DFT results

compound, space group, system, method, remark, result, measured
C12H16HgN2S8, C2/m, -, r2SCAN+D3(BJ), -, enthalpy of formation -0.02 eV atom⁻¹, -
Al2 Ni1, Fm3̄m, -, PET-OMat-S (machine-learned potential), -, Hill shear modulus 37.20 GPa; polycrystalline Young's modulus (Hill) 99.94 GPa; single-crystal elastic constant C11 154.3 GPa; single-crystal elastic constant C12 82.34 GPa; single-crystal elastic constant C44 38.02 GPa; ν (Hill average) 0.343, -
As2 Cu1 La1 Na1 Ni1, P6̄m2, biaxially strained by +1.6% in the (0001) plane, r2SCAN-L, -, density of states within about 0.4 eV of the Fermi energy 0.578 states/eV per atom, -
B20 RuGe, -, -, r2SCAN0, doubtful, calculated Eg 1.37 eV, "band gap = 0.15 eV (B20 cubic, ceramic, electrical resistivity)"
Al2 Mg2 Tl1, P2/m, -, HSE06, -, enthalpy of formation 0.03 eV atom⁻¹, -
Ir1 O4 W1, I4₁md, -, r2SCAN, -, a 6.522 angstrom; lattice parameter c 6.315 angstrom; theoretical density 10.88 g/cm³; mean distance to the closest neighbouring atom 1.963 angstrom; shortest Ir–X distance (X in the first shell) 2.021 angstrom; longest Ir bond length in the first coordination shell 2.072 angstrom, -
As1 Ga4 N2 P1, P3m1, -, MACE-MPA-0 (machine-learned potential), -, enthalpy of formation -0.17 eV atom⁻¹, -
Co1 Ge1 Hf1 Li1, F4̄3m, -, PBEsol, -, "frequency of the lowest Γ-point optical mode (negative values denote imaginary frequencies) 187.8 cm-1; orientationally averaged electronic relative permittivity εr,∞ 19.27; directionally averaged long-wavelength refractive index 4.389; optical birefringence (extraordinary minus ordinary) 0.000", -